DFT results

LuScMn2Ru2Si2Ge2 (P2, monoclinic), 2 + 2 superlattice by MACE-MPA-0 (machine-learned potential) => incompressibility 136 GPa
ZrI2Cl (Ama2, orthorhombic) by optPBE-vdW (remark: doubtful) => average DOS within approximately ±0.4 eV of the Fermi level 0.630 states/eV per atom
Mg2LiY intermetallic (P4/mmm, tetragonal), 1 + 1 superlattice by MACE-MPA-0 (machine-learned potential) => incompressibility 32 GPa
lead bismuth sulfide Pb2Bi2S5, isolated sheet, two layers, parallel, S over Bi by rev-vdW-DF2 => IP 6.29 eV
TaMoCoRh intermetallic (Pmmm, orthorhombic) by GGA-PBEsol => volume per atom 14.0 A^3/atom
LaPt4 (I4/mmm) by optPBE-vdW => volume per atom 19.8 A^3/atom
RbScSeS (Pm), 1 + 1 superlattice by HSE (remark: doubtful) => harmonic average of the effective mass of holes over crystal directions 0.492 m_0
NbSeS (R3m), 4 + 4 superlattice by r²SCAN+D3(BJ) => volume per atom 20.7 A^3/atom
wurtzite MgS (P63mc, hexagonal) by TASK => harmonic average of the effective mass of holes over crystal directions 0.875 m_0
HfMn2Co2Zn intermetallic (Imm2, orthorhombic), 1 + 1 superlattice by SevenNet-l3i5 (machine-learned potential) (remark: not the ground state) => incompressibility 131 GPa
ordered AgBr0.5I0.5, isolated sheet, two layers, turned 180°, I over Br by r²SCAN+D3(BJ) (remark: doubtful) => EA 4.69 eV
Y3AsTe2 (P-3m1, trigonal) by GGA-PBEsol => average DOS within approximately ±0.4 eV of the Fermi level 0.471 states/eV per atom
potassium zirconium oxide KZrO3 (C2/m, monoclinic) by rMS-RPBEl (remark: doubtful: it includes the strain energy of another functional's geometry) => E_form -2.37 eV per atom
Fe4Co2SiGe (Pmn21), 2 + 2 superlattice by GGA-PBEsol => net magnetization 1.23 μB per atom
Ag4InBi intermetallic (F-43m, cubic) by r²SCAN+D3(BJ)-ATM => E_form 0.06 eV per atom
manganese selenide MnSe (P63/mmc, hexagonal) by HSE (remark: not the ground state) => theoretical electronic band gap 0.00 eV; vs experiment: MnSe (NaCl type, Fm-3m): band gap 2.5 eV
hafnium antimonide HfSb2 (P4/nmm, tetragonal) by GGA-PBEsol => E_form -0.40 eV per atom
Ti2Rh intermetallic (I4/mmm, tetragonal) by GGA-PBEsol => E_form -0.63 eV per atom
CeAuSbBi (Pmm2, orthorhombic) by r²SCAN => net magnetization 0.20 μB per atom
LiRuNiGa intermetallic (F-43m, cubic) by HSE (remark: doubtful: it includes the strain energy of another functional's geometry) => E_form -0.21 eV per atom
CsAlAsH (P3m1, trigonal) by TPSS => conduction-band effective mass 0.20 m_0
3R-AgInO2 by mBEEF => theoretical electronic band gap 0.70 eV; vs experiment: optical gap 2.1 eV (from a Tauc plot, at an unstated temperature, by diffuse reflectance, on a powder)
Ca2MgBeSb2H2 (P3m1), 1 + 1 superlattice by CAM-B3LYP => theoretical electronic band gap 4.16 eV
Hf4GaSn intermetallic (P4/mcc, tetragonal), 1 + 1 superlattice by PET-MAD-S 1.6 (machine-learned potential) => volume per atom 20.9 A^3/atom